Calculated properties

When Sn3In8Tl4Te19 (C2, #5) is calculated with DFT-HSE06, the calculated E_g (direct) is 1.01 eV.
We ran r2SCAN+rVV10 on Te3Se (C2/m, #12) and found that its elastic shear modulus is 9 GPa and its E is 25 GPa.
When Bi2Ti2O7 (P41212) is calculated with r2SCANh, the calculated band gap is 3.65 eV. Experiment gives Bi2Ti2O7 (Fd-3m) a band gap of 3.0 eV.
When ordered TiNI0.5Cl0.5 (Pmma, #51) is calculated with r2SCAN+rVV10, the ΔE vs. competing phases is 54 meV per atom.
When Ba2KSiO4F (I4/mcm, #140) is calculated with r2SCAN, of the electrons alone, at long wavelengths, the birefringence Δn is 0.026 and the index of refraction is 1.722.
When the (21-30) surface plane of wurtzite MgS (P63mc, #186) is calculated with DFT-r2SCAN, the γ_surf is 0.66 J/m^2.
We ran r2SCAN+rVV10 on Rh3CoBi4Te4 (R3, #146) and found that its density is 10.40 g cm⁻³, its ΔE vs. competing phases is 32 meV per atom and its E_coh per atom is 3.89 eV/atom.
When FeO2H (R3m, #160) (temperature: 300) is calculated with Boltzmann equation in r2SCAN+rVV10, the mean phonon Γ/ω (r2SCAN+vdW, 300 K) is 2.6 % and the proportion of κ_L due to wave-like phonon tunnelling at 300 K (Boltzmann equation, r2SCAN) is 1.34 %.
When MgLiNaTe2 (P3m1, #156) is calculated with r2SCAN+rVV10, the density is 3.72 g cm⁻³ and the E_coh per atom is 3.04 eV/atom.
When ordered BiTe0.5Se0.5 (R-3m, #166) is calculated with r2SCAN+rVV10, the spin polarization P of the electric current (P < 0 for minority spin) is 0.00 %, the √⟨v_F²⟩ is 11.39 10⁵ m/s, the smallest unscreened plasma frequency for any polarisation direction is 5.93 eV, the ρλ is 10.5 10⁻¹⁶ Ω m², the resistivity times electron mean free path along the axis where the product is smallest is 9.0 10⁻¹⁶ Ω m² and the resistivity scaling figure of merit ρ_0 × λ (worst axis) is 15.4 10⁻¹⁶ Ω m².
We ran r2SCAN+rVV10 on Sn4CaTe5 (Imm2, #44) and found that its net spin moment is 0.00 μ_B/atom.
When Zn2MgBi3O8 (P-1, #2) is calculated with DFT-r2SCAN, the width of the transparency window above the lowest plasmon is 0.74 eV, the width of the photon-energy interval showing hyperbolic behaviour is 0.18 eV, the C*_ab is 5, the CIELAB lightness is 50, the redness (a*) is -5 and the b* value is 2.
When pyrostilpnite (Ag3SbS3) is calculated with DD-RSH-CAM with spin-orbit coupling, the calculated band gap is 2.31 eV. Measurements on Ag3SbS3 (R3c) find a band gap of 1.9 eV (approximate).
We ran r2SCAN+rVV10 on Ba4BiGaSb2O12 (P4/m) and found that its density is 7.30 g cm⁻³, its ΔE vs. competing phases is 27 meV per atom and its E_coh per atom is 5.07 eV/atom.
We ran DFT-r2SCAN on CdAu5Si (Cmcm, #63) and found that its heat of formation is 0.01 eV/atom.
We ran r2SCAN+rVV10 on the (10-10) surface of wurtzite BeO (P63mc) and found that its γ_surf is 1.79 J/m^2.
When Sn3Se4 (R-3m, #166) (start: r²SCAN) is calculated with G₀W₀@r2SCAN, the inelastic lifetime τ of 2 eV electrons in the G0W0 approximation is 15.0 fs, the inelastic mean free path (IMFP) of 2 eV electrons from G₀W₀ is 6.5 nm, the hot-hole lifetime at 2 eV (G0W0) is 5.1 fs, the inelastic mean free path (IMFP) of 2 eV holes from G₀W₀ is 2.5 nm and the inelastic mean free path (IMFP) of 5 eV electrons from G₀W₀ is 1.1 nm.
When ScZnTl2LiTe4 (R3m, #160) is calculated with DFT-r2SCAN, the volume is 30.3 Å³/atom.
We ran r2SCAN+rVV10 on SF7B (Pnma, #62) and found that its volume is 12.3 Å³/atom. When it is measured, the volume is 13.77 Å³/atom (diffraction).
When ScTe (Fm-3m, #225) is calculated with r2SCAN+rVV10, the spin polarization P of the electric current (P < 0 for minority spin) is 0.00 %, the √⟨v_F²⟩ is 5.98 10⁵ m/s, the smallest unscreened plasma frequency for any polarisation direction is 5.19 eV, the ρλ is 11.3 10⁻¹⁶ Ω m², the resistivity times electron mean free path along the axis where the product is smallest is 11.3 10⁻¹⁶ Ω m² and the resistivity scaling figure of merit ρ_0 × λ (worst axis) is 11.3 10⁻¹⁶ Ω m².
When Te7S2 (C2) is calculated with DFT-HSE06, the calculated band gap is 1.08 eV.
When Ni2O3 (C2/m, #12) is calculated with r2SCAN+U, the density is 5.43 g cm⁻³ and the ΔE vs. competing phases is 98 meV per atom. As measured, Ni2O3 (phase not stated) has a density of 4.8 g/cm³.
We ran DFT-r2SCAN on ordered Ge0.125Si0.875 (P-43m, #215) and found that its B_0 is 94 GPa.
When delafossite CuLaO2 (R-3m, #166) (temperature: 300) is calculated with DFT-r2SCAN, the maximum directional lattice thermal conductivity at 300 K from the Boltzmann transport equation with r2SCAN is 20.23 W/m-K, the isotopically pure average lattice thermal conductivity at 300 K (r2SCAN, BTE) is 15.21 W/m-K, the four-phonon scattering rate of heat-carrying phonons normalized to their total rate at 300 K (Boltzmann equation, r2SCAN functional) is 17.8 %, the r2SCAN BTE mean free path Λ_50 at 50% thermal conductivity accumulation at 300 K is 170.5 nm, the lattice contribution to the thermal conductivity along a at 300 K (Boltzmann transport, r2SCAN functional) is 12.62 W/m-K and the phonon thermal conductivity along b at 300 K from r²SCAN Boltzmann transport calculations is 12.62 W/m-K.